First-principles data

With MACE-MPA-0 (machine-learned potential), we obtain for orthorhombic tridymite (SiO2) (C2221, #20) (+2% biaxial strain in the (001) plane) an energy difference ΔE with respect to the unstrained lattice of 2.734 meV/atom and an average in-plane normal stress (+ tensile, − compressive) of 1.340 GPa.

With GGA-PBE, we obtain for orthorhombic Cr1 Pb1 Sn1 (C222, #21) a largest local spin magnetic moment μ_spin of 3.200 Bohr magnetons.

Experiment gives Cs2SnCl6 (Fm-3m) a volume of 30.97 Å³/atom (diffraction). Calculations on vacancy-ordered double perovskite Cs2SnCl6 (Fm-3m, #225) with PET-OMAD-S (machine-learned potential) yield a cell volume per atom of 30.8 Å³/atom.

Calculations on monoclinic Ge2 Sb2 Se5 (Cm, #8) (-0.8% biaxial strain in the (010) plane) with GGA-PBEsol yield an energy difference ΔE with respect to the unstrained lattice of 1.083 meV/atom and an average in-plane normal stress (+ tensile, − compressive) of -0.831 GPa.

Calculations on trigonal Al1 As6 Ga5 (P3m1, #156) (on the lattice of Ga5AlP6) with HSE06@PBE yield a calculated bandgap energy of 1.73 eV.

In experiments on VMn2Al (Fm-3m), the net moment is 0.485 μB/atom (at 5 K, by magnetisation measurements). Calculations on Heusler VMn2Al with BLYP (remark: doubtful) yield a net magnetization of 0.50 μ_B/atom.

Calculations on orthorhombic Al1 As1 Ni1 Pt1 (Pmn21, #31) with MACE-MPA-0 (machine-learned potential) yield a cell volume per atom of 15.2 Å³/atom.

With GGA-PBEsol, we obtain for In3N2As (Imm2) (+1% biaxial strain in the (001) plane) a d_max from As to its first coordination shell of 2.620 angstrom and a strain perpendicular to the (001) plane of -1.333 %.

With GGA-PBEsol, we obtain for monoclinic Al7 Co1 Pt4 (P2/m, #10) (at 4 GPa) a cell volume per atom of 16.4 Å³/atom.

Measurements on Cr2 Ni1 O4 (spinel, Fd-3m) find an optical gap of 1.8 eV (ceramic, 298 K, direct-transition plot, UV-Vis absorption). Calculations on orthorhombic Cr2 Ni1 O4 (Imma, #74) with GGA-PBE yield a calculated bandgap energy of 0.00 eV.

With GGA-PBEsol, we obtain for a 2D form of Se2 V1 (+0.5% uniaxial strain along a shortest lattice vector) (remark: not the ground state) a calculated bandgap energy of 0.00 eV.

Calculations on monoclinic Al1 Ga1 In6 N8 (Pm, #6) (-0.5% biaxial strain in the (001) plane) with DFT-LDA (remark: doubtful: the gap is so narrow that the bands may be crossed or inverted) yield a calculated direct gap Eg,dir of 0.019 eV.

With PET-OMAD-S (machine-learned potential), we obtain for hexagonal As1 Hg6 P1 (P-6m2, #187) a cell volume per atom of 23.1 Å³/atom.

Calculations on monoclinic Ge1 O8 Si3 (C2, #5) with GGA-PBE yield a calculated direct gap Eg,dir of 4.655 eV.

With GGA-PBE, we obtain for rhombohedral C1 Cl12 Sc7 (R-3, #148) (at 8 GPa) an electronic DOS in a window of about ±0.4 eV centered on the Fermi energy of 0.353 states/eV per atom.

With GGA-PBEsol, we obtain for rhombohedral C5 Nb2 Ta2 W1 (R-3m, #166) (+1% biaxial strain in the (0001) plane) a strain perpendicular to the (0001) plane of -0.813 %.

Calculations on quartz-type BPO4 (P3121) with DFT-LDA yield a calculated direct gap Eg,dir of 7.183 eV.

With Stillinger-Weber (force field), we obtain for wurtzite GaN (+3.6% biaxial strain in the (0001) plane, other dimensions held) a lowest Γ-point phonon frequency excluding acoustic modes (imaginary reported as negative) of 170.2 1/cm.

With SevenNet-0 (machine-learned potential), we obtain for rhombohedral Cu1 Ga1 O2 (R3m, #160) a lowest Γ-point phonon frequency excluding acoustic modes (imaginary reported as negative) of 65.98 1/cm.

Calculations on V2AlC MAX phase (P63/mmc) (+3% uniaxial strain along [0001]) with GGA-PBEsol yield an electronic DOS in a window of about ±0.2 eV centered on the Fermi energy of 0.564 states/eV per atom, an energy difference ΔE with respect to the unstrained lattice of 9.429 meV/atom and a uniaxial normal stress (compression negative) of 8.390 GPa.

With GGA-PBEsol, we obtain for Si5Ge4Sn (R3m) (at 2 GPa) an electronic DOS in a window of about ±0.2 eV centered on the Fermi energy of 0.100 states/eV per atom.

Calculations on rhombohedral Bi1 Mn2 O6 Sc1 (R3, #146) with PBE+U yield a calculated gap between occupied and unoccupied bands at the sampled k-points (may overestimate the band gap, reported as 0 below 0.1 eV) of 0.66 eV.

Calculations on orthorhombic As1 Cl1 Cu1 Ga1 (I212121, #24) with PET-OMAD-S (machine-learned potential) yield a formation enthalpy of -0.24 eV per atom.

With PET-OMAD-S (machine-learned potential), we obtain for chalcopyrite MgSnAs2 a compression modulus of 49 GPa.

With DFT-LDA, we obtain for rorisite (CaFCl) (+3.6% biaxial strain in the (100) plane) an effective mass of electrons of 0.52 m0.

As measured, Mo0.5W0.5Se2 (monolayer, P63/mmc) has an optical gap of 1.57 eV (monolayer, 300 K, photoluminescence). Calculations on hexagonal Mo1 Se4 W1 (P-6m2, #187) (+2% biaxial strain in the (0001) plane) with GFN1-xTB (tight binding) yield a calculated bandgap energy of 0.78 eV.

With rev-vdW-DF2, we obtain for cubic Ga3 Li1 (Pm-3m, #221) a ν_VRH of 0.327, a polycrystalline longitudinal elastic wave velocity vl of 3.631 km s⁻¹, an isotropic aggregate VS of 1.841 km s⁻¹ and an elastic Debye temperature θD of 240.8 K.

With r²SCAN, we obtain for a 2D form of Ga1 Se1 (+1.5% biaxial strain in its plane) an ionization potential of 5.98 eV.

Calculations on cubic Mo2 Nb1 W1 (Fm-3m, #225) with PET-MAD-S 1.6 (machine-learned potential) yield a lowest Γ-point phonon frequency excluding acoustic modes (imaginary reported as negative) of 163.6 1/cm.

Calculations on CuAu-type InGaAs2 with PET-MAD-S 1.6+D3(BJ) (machine-learned potential) yield a compression modulus of 60 GPa.

Calculations on Cd3GaC (Pm-3m) with GGA-PBE yield a ν_VRH of 0.407, a polycrystalline longitudinal elastic wave velocity vl of 3.252 km s⁻¹, an isotropic aggregate VS of 1.287 km s⁻¹ and an elastic Debye temperature θD of 159.2 K.

Calculations on a 2D form of Mo3 O12 W1 (+2% uniaxial strain in its plane, at right angles to a shortest lattice vector, other dimensions held) with HSEsol (remark: doubtful) yield an ionization potential of 9.07 eV.